optPBE-vdW gives AgCuIn2S2Te2 in C2 a volume of 28 Å³ per atom.

r2SCAN meta-GGA gives SrHfAu2Ga2 in P-6m2 a volume of 21 Å³ per atom.

MACE-MPA-0 (machine-learned potential) predicts that NbW4Mo in C2/m (-1.5% uniaxial deformation along [010]) has a volume of 16 Å³ per atom.

DFT (PBEsol) predicts that Mg3BeSTe3 in R3m has a volume of 27 Å³ per atom.

PET-OMat-S (machine-learned potential) predicts that Ba2Pt2RhAuB4 in C222 has a volume of 18 Å³ per atom.

DFT-LDA predicts that Pd3In in R-3m has a volume of 15 Å³ per atom.

DFT (PBEsol) predicts that AlCoRuNi in Pmmm has a volume of 12 Å³ per atom.

r2SCAN+rVV10 predicts that SrCdOSe in P6_3mc has a volume of 23 Å³ per atom.

DFT (PBEsol) gives BaCu2P4 in I4/mmm a volume of 18 Å³ per atom.

r2SCAN meta-GGA predicts that BaNa2SnS2Se2 in C2 has a volume of 28 Å³ per atom.

PET-OMat-S (machine-learned potential) predicts that KTlTeSe4 in Cm (+0.8% biaxial strain in the (001) plane) has a volume of 32 Å³ per atom.

r2SCAN-L gives Sr3TiSn2O9 in P-3m1 a volume of 13 Å³ per atom.

r2SCAN meta-GGA gives Hf2Zr2C in P4/mmm a volume of 19 Å³ per atom.

PET-MAD-S 1.6 (machine-learned potential) predicts that ScInAuAl in Pmmm has a volume of 19 Å³ per atom.

optB88-vdW gives ScAlO3 in P2_1/m a volume of 12 Å³ per atom. Experimentally, ScAlO3 (Pnma) has a volume of 9.30 Å³/atom (293 K, diffraction).

DFT (PBEsol) predicts that CaCuZn2Sn in Fmm2 has a volume of 19 Å³ per atom.

r2SCAN meta-GGA gives KCaIrH6 in F-43m a volume of 12 Å³ per atom.

vdW-DF2 gives SnGeSi6 in Pm a volume of 24 Å³ per atom.

DFT (PBEsol) predicts that MnGa2In6 in P-62m (remark: doubtful: it relaxed to a cell whose proportions differ from the given one's by over 8%) has a volume of 22 Å³ per atom.

SevenNet-l3i5 (machine-learned potential) gives Ti3FeRh2 in P4/mmm (remark: doubtful: it relaxed to a cell whose proportions differ from the given one's by over 8%) a volume of 14 Å³ per atom.

CHGNet 0.3.0 (machine-learned potential) predicts that BaCrF6 in R-3m (under 12 GPa pressure) has a volume of 13 Å³ per atom. In the lab, BaCrF6 (R-3m) at ambient pressure shows a volume of 13.83 Å³/atom (diffraction).

DFT (PBEsol) predicts that Au has a volume of 17 Å³ per atom. Experiment gives Au (Fm-3m) a volume of 16.88 Å³/atom (293 K, diffraction).

DFT-LDA predicts that ZnIn2GeN4 in I-42m has a volume of 13 Å³ per atom.

r2SCAN+SOC gives NbPd2 in Immm a volume of 16 Å³ per atom.